DFT results

| Crystal | Symmetry | Theory | Remark | Result | expt. |
|---|---|---|---|---|---|
| EuHCl | P4/nmm | DFT (r2SCAN) | - | maximum magnetic moment on an individual atom 6.71 Bohr magnetons; magnetization 1.46 T; E(lowest non-FM order) − E(FM) 2 meV per magnetic atom | - |
| ZrCuAu | I4mm | DFT (r2SCAN) | the magnetic order is undecided | maximum magnetic moment on an individual atom 0.20 Bohr magnetons; magnetization 0.08 T; magnitude of the spin polarisation of the Fermi-level density of states 30 %; E(lowest non-FM order) − E(FM) -1 meV per magnetic atom | - |
| YNpO4 | R-3m | DFT (r2SCAN) | - | maximum magnetic moment on an individual atom 1.77 Bohr magnetons; magnetization 0.00 T; E(lowest non-FM order) − E(FM) -32 meV per magnetic atom | - |
| VNiPt7Cu | Pm | DFT (r2SCAN) | - | maximum magnetic moment on an individual atom 1.62 Bohr magnetons; magnetization 0.00 T; magnitude of the spin polarisation of the Fermi-level density of states 0.0 %; E(lowest non-FM order) − E(FM) -55 meV per magnetic atom | - |
| CaGdPt2 | Fm-3m | DFT (r2SCAN) | - | maximum magnetic moment on an individual atom 7.07 Bohr magnetons; magnetization 1.00 T; magnitude of the spin polarisation of the Fermi-level density of states 7 %; E(lowest non-FM order) − E(FM) 7 meV per magnetic atom | - |
| Ba3Ca2LaSi3 | P4/nmm | DFT (PBE) | - | maximum magnetic moment on an individual atom 0.19 Bohr magnetons; magnetization 0.03 T; magnitude of the spin polarisation of the Fermi-level density of states 74 %; E(lowest non-FM order) − E(FM) 0.0 meV per magnetic atom | - |
| PrCoGe | P4/nmm | DFT (r2SCAN) | 4f moments left out | maximum magnetic moment on an individual atom 1.40 Bohr magnetons; magnitude of the spin polarisation of the Fermi-level density of states 0.0 % | - |
| Na2Eu3 | C2/m | r²SCAN+rVV10 | - | maximum magnetic moment on an individual atom 7.38 Bohr magnetons; magnetization 0.00 T; magnitude of the spin polarisation of the Fermi-level density of states 0.0 %; E(lowest non-FM order) − E(FM) -24.5 meV per magnetic atom | - |
| EuRh3B | Pm-3m | DFT (r2SCAN) | - | maximum magnetic moment on an individual atom 6.50 Bohr magnetons; magnetization 0.86 T; magnitude of the spin polarisation of the Fermi-level density of states 71 %; E(lowest non-FM order) − E(FM) 47 meV per magnetic atom | - |
| Ca3Ni8Ag | R-3m | DFT (r2SCAN) | the magnetic order is undecided | maximum magnetic moment on an individual atom 0.53 Bohr magnetons; magnetization 0.19 T; magnitude of the spin polarisation of the Fermi-level density of states 47 %; E(lowest non-FM order) − E(FM) 1 meV per magnetic atom | - |
| SrCa2YNi8 | R3m | DFT (r2SCAN) | the magnetic order is undecided | maximum magnetic moment on an individual atom 0.23 Bohr magnetons; magnetization 0.08 T; magnitude of the spin polarisation of the Fermi-level density of states 27 %; E(lowest non-FM order) − E(FM) 2 meV per magnetic atom | - |
| Y2H3S | P4/nmm | r²SCAN+rVV10 | - | maximum magnetic moment on an individual atom 0.03 Bohr magnetons; magnetization 0.03 T; magnitude of the spin polarisation of the Fermi-level density of states 0.0 %; E(lowest non-FM order) − E(FM) 4 meV per magnetic atom | - |
| ZrVSi | P4/nmm | DFT (r2SCAN) | the magnetic order is undecided | maximum magnetic moment on an individual atom 0.32 Bohr magnetons; magnetization 0.00 T; magnitude of the spin polarisation of the Fermi-level density of states 0.0 %; E(lowest non-FM order) − E(FM) 0.0 meV per magnetic atom | - |
| Mn4Ni5Sb4 | P-4m2 | DFT (r2SCAN) | - | maximum magnetic moment on an individual atom 3.94 Bohr magnetons; magnetization 0.94 T; magnitude of the spin polarisation of the Fermi-level density of states 8 %; E(lowest non-FM order) − E(FM) 72 meV per magnetic atom | - |
| La3Co4Ge2Si2 | I4/mmm | DFT (r2SCAN) | - | maximum magnetic moment on an individual atom 1.04 Bohr magnetons; magnetization 0.00 T; magnitude of the spin polarisation of the Fermi-level density of states 0.0 %; E(lowest non-FM order) − E(FM) -10 meV per magnetic atom | - |
| La2OsSiAs | P4/nmm | DFT (r2SCAN) | - | maximum magnetic moment on an individual atom 0.09 Bohr magnetons; magnetization 0.03 T; magnitude of the spin polarisation of the Fermi-level density of states 15 % | - |
| Ba2OsO4 | I4/mmm | r²SCAN+rVV10 | - | maximum magnetic moment on an individual atom 0.72 Bohr magnetons; magnetization 0.00 T; magnitude of the spin polarisation of the Fermi-level density of states 0.0 %; E(lowest non-FM order) − E(FM) -21.9 meV per magnetic atom | - |
| GdBrCl2 | C2/m | r²SCAN+rVV10 | - | maximum magnetic moment on an individual atom 6.95 Bohr magnetons; magnetization 0.00 T; E(lowest non-FM order) − E(FM) -2 meV per magnetic atom | - |
| CeFe2Si2 | I4/mmm | DFT (r2SCAN) | - | maximum magnetic moment on an individual atom 2.70 Bohr magnetons; magnetization 0.84 T; magnitude of the spin polarisation of the Fermi-level density of states 49 %; E(lowest non-FM order) − E(FM) 17 meV per magnetic atom | - |
| antiperovskite Mn3GaC | Pm-3m | DFT (PBEsol) | - | maximum magnetic moment on an individual atom 1.14 Bohr magnetons; magnetization 0.84 T; magnitude of the spin polarisation of the Fermi-level density of states 38 %; E(lowest non-FM order) − E(FM) 14 meV per magnetic atom | ordered moment 1.54 μB (powder, for Mn, 150 K, neutron diffraction), saturation moment per atom 0.6622 μB (powder, in a saturating field, 4.2 K, high-field magnetisation) |
| ThCoH4 | P21/m | r²SCAN+rVV10 | - | maximum magnetic moment on an individual atom 0.83 Bohr magnetons; magnetization 0.00 T; magnitude of the spin polarisation of the Fermi-level density of states 0.0 %; E(lowest non-FM order) − E(FM) -37 meV per magnetic atom | - |
| Sr2ScSn2 | Cmcm | DFT (r2SCAN) | the magnetic order is undecided | maximum magnetic moment on an individual atom 0.50 Bohr magnetons; magnetization 0.08 T; magnitude of the spin polarisation of the Fermi-level density of states 57 %; E(lowest non-FM order) − E(FM) 0.0 meV per magnetic atom | - |
| CaFeO3 | Imma | DFT (r2SCAN) | the magnetic order is undecided | maximum magnetic moment on an individual atom 3.13 Bohr magnetons; magnetization 0.85 T; magnitude of the spin polarisation of the Fermi-level density of states 2 %; E(lowest non-FM order) − E(FM) 3 meV per magnetic atom | CaFeO3 (Pnma): ordered moment 3.5 μB (for Fe, the larger of two Fe moments, in a spiral model, at 15 K, by neutron diffraction, on a powder) |
| Li4Sr3AlP2 | R3m | DFT (r2SCAN) | - | maximum magnetic moment on an individual atom 0.05 Bohr magnetons; magnetization 0.01 T; magnitude of the spin polarisation of the Fermi-level density of states 46 %; E(lowest non-FM order) − E(FM) 16.5 meV per magnetic atom | - |